First-principles data

| compound | space group | case | method | remark | result | measured |
|---|---|---|---|---|---|---|
| In4SeS3 | P1, No. 1 | +1.5% equibiaxial strain in (001), other strain components zero | r2SCAN+D3(BJ) | - | electron effective mass 0.30 electron masses | - |
| GaInSc2S6 | Cm, No. 8 | +1% biaxial strain parallel to (001) | r2SCAN+rVV10 | - | hole mass (harmonic mean over directions) 0.782 m_e | - |
| LiOH | R3m | -1.5% uniaxial strain along [0001] | DFT (PBEsol) | - | volume 7.4 Å³ per atom | unstrained LiOH (P4/nmm): volume 9.08 Å³/atom (diffraction) |
| TiBr3 | - | 2D form, uniaxially strained by -1.5% along a shortest lattice vector | DFT (PBEsol) | - | transverse strain in the plane 0.356 % | - |
| B2 FeTi | - | - | AM05 | - | density of states within about 0.2 eV of the Fermi level 0.310 states/eV per atom; mean Fermi velocity 4.554 10⁵ m/s | - |
| Sn2CuAu | P-31m, No. 162 | - | DFT (PBEsol) | - | lattice constant a 7.355 Å; lattice constant c 5.239 Å; density 10.11 g/cm³; mean distance to the nearest neighbour 2.683 Å | - |
| stishovite (SiO2) | P42/mnm | at 5 GPa | rigid-ion Morse (force field) | without LO-TO splitting | highest zone-center phonon 1057 cm⁻¹ | SiO2 (P42/mnm) at ambient pressure: highest zone-centre phonon 966.2 cm⁻¹ (Raman) |
| CuPt-ordered InGaSb2 | R3m | - | PBE+D3(BJ) | without LO-TO splitting | highest zone-center phonon 214 cm⁻¹ | - |
| Ba2ZrSnO6 | Fm-3m | at 6 GPa | PET-OMat-S (machine-learned potential) | - | volume 14.4 Å³ per atom | - |
| CoIrMn2Ge2 | P-6m2, No. 187 | -2% biaxial strain parallel to (0001) | DFT (PBEsol) | - | theoretical band gap 0.00 eV | - |
| W2TeO9 | Imma, No. 74 | ordered Imma structure with 67% unlike-atom pairs | DFT (r2SCAN) | doubtful: it includes the strain energy of another functional's geometry | formation energy -1.82 eV per atom | - |
| PbCd7 | P4/mmm, No. 123 | - | DFT (PBEsol) | - | lowest optical phonon at the zone centre (negative if imaginary) 30.19 cm⁻¹ | - |
| Mg2GeSiO6 | R3, No. 146 | -3.6% biaxial strain parallel to (0001) | r2SCAN+D3(BJ) | - | electron effective mass 0.44 electron masses | - |
| PtHg | P4/mmm | - | DFT (PBE) | - | bulk modulus 147 GPa | - |
| GaLaTe3 | P3m1, No. 156 | - | PBE+D3(BJ) | - | theoretical smallest direct gap 0.326 eV | - |
| SnHfS4 | P-3m1, No. 164 | +1.6% strain along the [11-20] axis, no transverse cell relaxation | r2SCAN+D3(BJ) | - | electron effective mass 0.48 electron masses | - |